When TcAs (space group P-62c) is calculated with r²SCAN, the spin polarization of the current (negative for minority spin) is 0.0 %, the minimum plasma energy ħω_p over all directions is 1.66 eV, the largest plasma energy ħω_p along any direction is 2.31 eV, the resistivity × mean free path (ρλ) is 34.5 10⁻¹⁶ Ω m², the minimum ρλ over the transport axes is 22.3 10⁻¹⁶ Ω m² and the ρ_0λ along the worst transport axis is 47.6 10⁻¹⁶ Ω m².

When Ca4Bi2Te3Br2 (space group #164) is calculated with r2SCAN+rVV10, the computed min. direct gap is 0.95 eV.

When Pd3PbBi (space group #187) is calculated with r2SCAN+rVV10, the mean atomic volume is 20.2 Å^3/atom.

When ZnInPS (space group Pmn21) is calculated with HSE, the computed min. direct gap is 1.56 eV, the ρ_calc is 4.42 g/cm3 and the energy relative to the most stable decomposition products is 40 meV atom⁻¹.

We ran r²SCAN on CdSb (space group #71) and found that its magnetic moment per atom is 0.00 Bohr magnetons per atom.

We ran r²SCAN on GaSbO3 (space group R3m) and found that its ρ_calc is 6.29 g/cm3, its energy relative to the most stable decomposition products is 111 meV atom⁻¹ and its cohesive energy per atom is 4.42 eV per atom.

When Th2B3C2 (space group Cmmm) is calculated with GGA-PBEsol, the ρ_calc is 9.40 g/cm3 and the DOS at the Fermi level is 0.29 per eV per atom.

We ran r²SCAN on BaSn2Ge (space group #63) and found that its mean atomic volume is 30.1 Å^3/atom.

When Hf3In4 (space group #127) is calculated with r²SCAN, the spin polarization of the current (negative for minority spin) is 0.0 %, the minimum plasma energy ħω_p over all directions is 2.01 eV, the largest plasma energy ħω_p along any direction is 2.49 eV, the resistivity × mean free path (ρλ) is 27.6 10⁻¹⁶ Ω m², the minimum ρλ over the transport axes is 23.2 10⁻¹⁶ Ω m² and the ρ_0λ along the worst transport axis is 30.6 10⁻¹⁶ Ω m².

We ran r2SCAN with independent particles and HSE06's gap, where absorption reaches 1 per μm on SnWO4 (space group #88) (remark: by direct transitions alone, 0.17 eV above the indirect gap) and found that its photon energy at α = 1 × 10⁴ cm⁻¹ is 3.39 eV.

We ran r2SCAN+rVV10 on TlCrS2 (space group #166) and found that its ρ_calc is 6.53 g/cm3, its energy relative to the most stable decomposition products is 9 meV atom⁻¹, its cohesive energy per atom is 3.91 eV per atom and its DOS at the Fermi level is 0.03 per eV per atom.

When Ca3Ag3Ge2As (space group P-62m) is calculated with PET-OMAD, quasi-harmonic to first order (on a structure that the potential relaxed and DFT didn't), the average Grüneisen parameter at 300 K from a machine-learning potential is 1.96.

When LaPdGe (space group #109) is calculated with r²SCAN, the magnetic moment per atom is 0.00 Bohr magnetons per atom.

We ran r²SCAN on SrTe2O6 (space group Ima2) and found that its ρ_calc is 4.65 g/cm3 and its cohesive energy per atom is 4.18 eV per atom.

When Bi(CO3)F (space group Pnma) is calculated with HSE, the static ε_r is 19.4.

We ran r2SCAN+rVV10 on TlAcTe2 (space group R-3m) and found that its lowest zone-center optical phonon frequency is 42 1/cm and its maximum phonon frequency ω_max is 137 1/cm.

When Tl2TeCl6 (space group #225) is calculated with r²SCAN, the hole effective mass in the heaviest direction is 2.809 m_0, the VB1–VB2 splitting at the VBM is 1.06 eV, the average effective mass of the heavier carrier is 2.81 m_0 and the ⟨m*⟩(heavier carrier)/⟨m*⟩(lighter carrier) is 4.75.

We ran HSE on WS2 (space group #187) and found that its computed energy gap is 1.93 eV. Measurements on WS2 (P-6m2) find an optical gap of 2.0 eV (film, 1 layer, photoluminescence).

We ran r2SCAN+rVV10 on Na4CuAgAs2 (space group #51) and found that its ρ_calc is 4.00 g/cm3, its energy relative to the most stable decomposition products is 9 meV atom⁻¹ and its cohesive energy per atom is 2.68 eV per atom.

When MoO3·H2O (space group #63) is calculated with r2SCAN+rVV10, the computed energy gap is 0.17 eV.

We ran r²SCAN on BaF6 (space group Fddd) and found that its formation energy is -1.73 eV per atom.

We ran r²SCAN on ZnPt(CN)4 (space group #139) and found that its ρ_calc is 3.36 g/cm3 and its cohesive energy per atom is 5.50 eV per atom.

We ran r²SCAN on Lu2Y3In3 (space group #193) and found that its root mean square Fermi velocity is 1.75 10⁵ m/s.

When rock-salt BaSe (space group Fm-3m) is calculated with r2SCAN+rVV10, the formation energy is -2.40 eV per atom. As measured, it has a formation enthalpy of -378.7 kJ/mol (powder, 298.15 K, aqueous solution calorimetry).

We ran G₀W₀@r2SCAN (with r2SCAN's spin-orbit coupling added) on RbCl5 (space group #139) and found that its computed direct bandgap E_g,dir (G0W0 with SOC) is 4.09 eV and its computed E_g,dir − E_g (G0W0+SOC) is 0.02 eV.

When KCuSe (space group P63/mmc) is calculated with r²SCAN, the optical dielectric constant is 6.44.

When SrPdIn2 (space group Cmcm) is calculated with r²SCAN, the magnetic moment per atom is 0.00 Bohr magnetons per atom.

We ran r2SCAN+U on LiNi2MnO4 (space group #139) and found that its magnetic moment per atom is 0.00 Bohr magnetons per atom.

When SrGaSi (space group Pmmm) is calculated with r²SCAN, the formation energy is -0.55 eV per atom.

We ran r2SCAN, of the electrons alone, at long wavelengths on Rb6HgSe4 (space group P63mc) and found that its optical birefringence is 0.025 and its index of refraction (n) is 1.972.

When Na3SbSeS3 (space group #160) is calculated with HSE, the magnetic moment per atom is 0.00 Bohr magnetons per atom.

We ran full matrix elements in PBEsol, on HSE06's bands on Rb2PtSe2 (space group #71) (carriers: holes) and found that its μ_p (full-matrix-element calculation) is 8 cm2/V·s.